Q: What does PBEsol give for Mn$_{2}$CoNiP$_{2}$ (Pmn2$_{1}$, #31) (biaxially strained by +4.5% in the (001) plane)?
A: The magnetic moment is 0.88 Bohr magnetons per atom.

Q: What does PW91 give for MnO2 (Fd-3m) (-2.25% biaxial strain in the (001) plane)?
A: The magnetic moment is 1.00 Bohr magnetons per atom.

Task: estimate the PBE result for KFe$_{2}$Sb$_{2}$ (I4/mmm, #139) (in the KFe$_{2}$As$_{2}$ lattice).
Answer: magnetic moment 0.61 Bohr magnetons per atom

Measurements on CoPt (tetragonal, P4/mmm) find a saturation moment per atom of 1.18 μB.
Q: What does r2SCAN+rVV10 give for CoPt (Pm$\bar{3}$m, #221)?
A: The magnetic moment is 1.21 Bohr magnetons per atom.

Task: estimate the PBE result for HfVO$_{4}$ (P2$_{1}$, #4) (biaxially strained by +3% in the (010) plane).
Answer: magnetic moment 0.17 Bohr magnetons per atom

Q: What does r²SCAN give for CoPtPdZn (Pmm2)?
A: The magnetic moment is 0.62 Bohr magnetons per atom.

Q: What does PBE give for BaSrTiRuO$_{6}$ (P4mm, #99) (biaxially strained by -0.75% in the (110) plane) (remark: doubtful)?
A: The magnetic moment is 0.04 Bohr magnetons per atom.

Q: What does PBE give for MoNiSi (F-43m)?
A: The magnetic moment is 0.53 Bohr magnetons per atom.

Task: estimate the LDA result for CoCu (P$\bar{6}$m2, #187).
Answer: magnetic moment 0.72 Bohr magnetons per atom

Task: estimate the PBEsol result for Co$_{6}$PtNi (P$\bar{6}$m2, #187).
Answer: magnetic moment 1.36 Bohr magnetons per atom

Q: What does r²SCAN give for MoVTe$_{4}$ (P$\bar{6}$m2, #187) (biaxially strained by +0.75% in the (0001) plane)?
A: The magnetic moment is 0.17 Bohr magnetons per atom.

Experiment gives Fe5B2Si (I4/mcm) a saturation moment per atom of 1.169 μB (tetragonal Cr5B3-type, powder, 10 K, M(H) magnetisation).
Q: What does PBEsol give for Fe$_{5}$B$_{2}$Si (I4/mcm, #140)?
A: The magnetic moment is 1.09 Bohr magnetons per atom.